{"formula": "Ga4PN3", "sg": "P-43m, #215", "xc": "PET-OMAD-S (machine-learned potential)", "E_form [eV/atom]": -0.36}
{"formula": "CdMg4ZnO6", "sg": "P1, #1", "xc": "MACE-MPA-0 (machine-learned potential)", "E_form [eV/atom]": -2.29}
{"formula": "hexagonal YH3O3", "sg": "P63/m, #176", "xc": "DFT (r2SCAN)", "remark": "doubtful: it includes the strain energy of another functional's geometry", "E_form [eV/atom]": -2.10, "measured": "formation enthalpy = -337.6 kcal/mol (298 K)"}
{"formula": "Rb2CdI4", "sg": "I4/mmm, #139", "xc": "PBE+D3(BJ)", "E_form [eV/atom]": -1.33}
{"formula": "R-phase BiFeO3", "xc": "WC", "remark": "not the ground state; doubtful: it includes the strain energy of another functional's geometry", "E_form [eV/atom]": -1.18}
{"formula": "LiGeNbO5", "sg": "Pnma, #62", "xc": "DFT (PBE)", "E_form [eV/atom]": -2.27}
{"formula": "Pb2SSe", "sg": "Cm", "xc": "revTPSS", "E_form [eV/atom]": -0.52}
{"formula": "Sn3SiGe2C6", "sg": "Cm, #8", "xc": "DFT (PBEsol)", "remark": "doubtful: it includes the strain energy of another functional's geometry", "E_form [eV/atom]": 0.55}
{"formula": "Au5Ag", "sg": "C2/m, #12", "xc": "MACE-MPA-0 (machine-learned potential)", "E_form [eV/atom]": -0.02}
{"formula": "Tl3VSeS3", "sg": "R3m", "xc": "TPSS", "remark": "doubtful: it includes the strain energy of another functional's geometry", "E_form [eV/atom]": -0.57}
{"formula": "Bi2OSe2", "sg": "P4/nmm, #129", "xc": "MACE-MPA-0 (machine-learned potential)", "E_form [eV/atom]": -0.73}
{"formula": "WMoS4", "sg": "Pmma", "xc": "PET-OMAD-S+D3(BJ) (machine-learned potential)", "E_form [eV/atom]": -1.06}
{"formula": "Y2CN3Br", "sg": "Cmmm, #65", "xc": "DFT (PBE)", "E_form [eV/atom]": -1.34}
{"formula": "Ge3Sn2SiN8", "sg": "C2, #5", "xc": "PET-MAD-S 1.6 (machine-learned potential)", "E_form [eV/atom]": -0.18}
{"formula": "Pd3P2S8", "sg": "P-3m1, #164", "xc": "PET-OMAD-S (machine-learned potential)", "remark": "doubtful: it includes the strain energy of another functional's geometry", "E_form [eV/atom]": -0.34}
{"formula": "In3GaTeSe3", "sg": "P3m1, #156", "xc": "r2SCAN+rVV10", "remark": "doubtful: it includes the strain energy of another functional's geometry", "E_form [eV/atom]": -0.56}
{"formula": "HfZr2SnS8", "sg": "Cm, #8", "xc": "r2SCAN+rVV10", "remark": "doubtful: it includes the strain energy of another functional's geometry", "E_form [eV/atom]": -1.52}
{"formula": "AlInGa6Sb8", "sg": "F-43m", "xc": "PET-OMat-S (machine-learned potential)", "E_form [eV/atom]": -0.13}
{"formula": "Ga2TeSe", "sg": "P63mc, #186", "xc": "DFT (LDA)", "remark": "doubtful: it includes the strain energy of another functional's geometry", "E_form [eV/atom]": -0.42}
{"formula": "B1 HfN", "xc": "DFT (PBE)", "E_form [eV/atom]": -1.75, "measured": "formation enthalpy = -88.24 kcal/mol (cubic)"}
{"formula": "TaNbW2Se8", "sg": "Pmm2, #25", "xc": "rSCAN", "remark": "doubtful: it includes the strain energy of another functional's geometry", "E_form [eV/atom]": -0.78}
{"formula": "FePtNi2", "sg": "Pmmm", "xc": "SevenNet-l3i5 (machine-learned potential)", "E_form [eV/atom]": -0.10}
{"formula": "NaLiAl2Se4", "sg": "C2221, #20", "xc": "r2SCAN+rVV10", "remark": "doubtful: it includes the strain energy of another functional's geometry", "E_form [eV/atom]": -1.18}
{"formula": "ScAlO3", "sg": "R3c, #161", "xc": "SevenNet-0+D3(BJ) (machine-learned potential)", "E_form [eV/atom]": -3.37}
{"formula": "In4Te3S", "case": "two-dimensional structure", "xc": "LAK", "remark": "doubtful: it includes the strain energy of another functional's geometry", "E_form [eV/atom]": -0.54}
{"formula": "CaMoO4", "sg": "I41/amd", "xc": "DFT (PBE)", "E_form [eV/atom]": -2.57, "measured": "CaMoO4 (I41/a): formation enthalpy = -1541.4 kJ/mol (single crystal, 298 K)"}
{"formula": "WMoSeTe3", "sg": "P21/m, #11", "case": "two-dimensional structure, thickness 1 layer", "xc": "r2SCAN+rVV10", "E_form [eV/atom]": -0.22}
{"formula": "RuTeSe", "sg": "P213, #198", "xc": "DFT (PBEsol)", "E_form [eV/atom]": -0.41}
{"formula": "Sb6SSe4Te4", "sg": "Cm", "xc": "r2SCAN+D3(BJ)", "E_form [eV/atom]": -0.22}
{"formula": "β-Si3N4", "xc": "DFT (LDA)", "remark": "doubtful: it includes the strain energy of another functional's geometry", "E_form [eV/atom]": -1.62, "measured": "formation enthalpy = -828 kJ/mol (powder, 298.15 K, fluorine combustion calorimetry)"}
{"formula": "TaWC2", "sg": "C2/m, #12", "xc": "PET-MAD-S 1.6 (machine-learned potential)", "E_form [eV/atom]": -0.26}
{"formula": "LiSrB3S6", "sg": "Cc, #9", "xc": "PET-OMAD-S (machine-learned potential)", "E_form [eV/atom]": -0.91}